Calculated properties

At the r²SCAN+D4 level, CdBiO$_{2}$Cl (space group P2$_{1}$/m, monoclinic) (remark: without LO-TO splitting) shows a highest-frequency Γ mode without LO–TO splitting of 570 cm⁻¹.
At the DFT (PBEsol) level, BeCdSn2SbAs3 (space group Cm) (-3.6% biaxial strain in the (001) plane) (remark: without LO-TO splitting) shows a highest-frequency Γ mode without LO–TO splitting of 512 cm⁻¹.
According to vdW-DF, CdMg$_{2}$SeTe$_{2}$ (space group C222, orthorhombic) (remark: without LO-TO splitting) has a highest-frequency Γ mode without LO–TO splitting of 289 cm⁻¹.
According to PET-OMat-S+D3(BJ) (machine-learned potential), LiYCl4 (space group C2/m) (+2% uniaxial strain along [010]) (remark: without LO-TO splitting) has a highest-frequency Γ mode without LO–TO splitting of 307 cm⁻¹.
According to HSE06+D3(BJ), ZrSn$_{2}$S$_{2}$Se$_{4}$ (space group P3m1, trigonal) (remark: without LO-TO splitting) has a highest-frequency Γ mode without LO–TO splitting of 339 cm⁻¹.
According to hybrid DFT (HSE06), CsAcSeTe (space group R3m, rhombohedral) (remark: without LO-TO splitting) has a highest-frequency Γ mode without LO–TO splitting of 131 cm⁻¹.
According to hybrid DFT (HSE06), Be2ZnHgS4 (space group P-42m) (+1% biaxial strain in the (001) plane, other dimensions held) (remark: without LO-TO splitting) has a highest-frequency Γ mode without LO–TO splitting of 533 cm⁻¹.
At the DFT (r2SCAN) level, Sn3PO4F3 (space group R3) (remark: without LO-TO splitting) shows a highest-frequency Γ mode without LO–TO splitting of 1046 cm⁻¹. When it is measured, the highest zone-centre phonon is 1058 cm⁻¹ (powder, FTIR absorption in KBr).
According to PET-OMAD-S (machine-learned potential), the cadmium zinc telluride CdZn$_{4}$Te$_{5}$ (space group R3m, rhombohedral) (remark: without LO-TO splitting) has a highest-frequency Γ mode without LO–TO splitting of 198 cm⁻¹.
At the LC-ωPBE level, the sodium thorium arsenide Na$_{2}$ThAs$_{2}$ (space group P$\bar{3}$m1, trigonal) (-1.2% biaxial strain in the (11-20) plane) (remark: without LO-TO splitting) shows a highest-frequency Γ mode without LO–TO splitting of 211 cm⁻¹.
At the hybrid DFT (HSE06) level, Cd$_{4}$SSe$_{2}$Te (space group P$\bar{4}$m2, tetragonal) (at 2 GPa) (remark: without LO-TO splitting) shows a highest-frequency Γ mode without LO–TO splitting of 261 cm⁻¹.
At the DFT (PBEsol) level, intermetallic AuIn$_{2}$SnBi (space group P3m1, trigonal) (remark: without LO-TO splitting) shows a highest-frequency Γ mode without LO–TO splitting of 134 cm⁻¹.